We ran DFT-PBEsol on Si5Ge2Sn3 in No. 8 and found that its cell parameter a is 21.41 Å, its b is 4.078 Å, its c is 5.755 Å, its density is 4.400 g/cm^3, its average nearest-neighbor distance is 2.449 Å and its interaxial angle β in the conventional cell is 105.4 deg. We ran r2SCAN+D3(BJ) on the point defect P_{Te} (3-fold site) in In3Te4 in No. 166 (substitution level 1/16) (remark: doubtful: the average over energy may be far from the value at the Fermi level itself, and can even change the other way) and found that its density of states within about 0.4 eV of the Fermi energy is 0.207 states/eV per atom. When the neutral point defect Bi_{Sr} in a sheet of SrBiTe2F (calculated in a cell of 20 atoms) is calculated with DFT-r2SCAN, the total spin moment ms of the cell is 1 μ_B and the max. atomic spin moment ms is 0.367 μ_B. Experiment gives undoped WS2 (2H, P63/mmc) a band gap of 1.3 eV (indirect). We ran r2SCAN+rVV10 on Ta substituting for W in 2H-WS2 in P63/mmc (1 in 8) and found that its theoretical width of the largest electronic gap close to EF is 0.672 eV and its theoretical occupied-unoccupied gap is 0.000 eV. We ran DFT-HSE06 on the (11-20) face of Al2CTe in No. 160 (d_slab = 5.4 Å) (remark: doubtful: the step to a band edge, which was taken from another method's bands, may not hold here) and found that its theoretical direct band gap is 0.832 eV. When HfTiSiGeO8 in No. 119 is calculated with MACE-MPA-0 (machine-learned potential), the ΔHf is -2.83 eV per atom. We ran HSE06+D3(BJ) on the (11-20) face of wurtzite LiCl (d_slab = 7.9 Å) and found that its valence band maximum below the vacuum level is 8.61 eV. We ran DFT-PBEsol on Cs2MnH6 in No. 225 and found that its hole effective mass (harmonic mean over directions) is 1.599 mₑ. When the neutral point defect V_{As} (site 2 of 4) in In2Al5As7 in No. 119 (28-site supercell, all Δμ = 0 relative to the elemental phases) is calculated with PET-OMat-S+D3(BJ) (machine-learned potential), the E_form is 2.64 eV. Experiment gives LiCoPO4 (Pnma) an optical gap of 4.6 eV (powder, main absorption edge in diffuse reflectance). When LiCoPO4 in No. 82 is calculated with DFT-PBEsol (remark: doubtful), the theoretical E_gap is 0.83 eV. We ran DFT-PBE on the (110) face of Zn2SO in No. 123 (d_slab = 9.5 Å) and found that its valence band maximum below the vacuum level is 5.39 eV. We ran SevenNet-l3i5 (machine-learned potential) on Ba3Sr3Pb2O2 in P-4m2 and found that its ΔHf is -1.40 eV per atom. When Pb2SnSiO6 in No. 148 is calculated with DFT-PBEsol, the theoretical E_gap is 1.43 eV. When the (010) face of pyrite-type PdSe2 (d_slab = 12.5 Å) is calculated with RPBE, the density of states within about 0.2 eV of the Fermi energy is 0.461 states/eV per atom. When the (10-10) face of PtSeTe in No. 164 (d_slab = 17.0 Å) is calculated with DFT-PBE (remark: doubtful: it includes the strain energy of another functional's geometry), the E_surf is 0.57 J m-2. When the (001) face of Hf2NbN3 in No. 63 (d_slab = 4.5 Å) is calculated with r2SCAN+rVV10, the WF is 3.22 eV.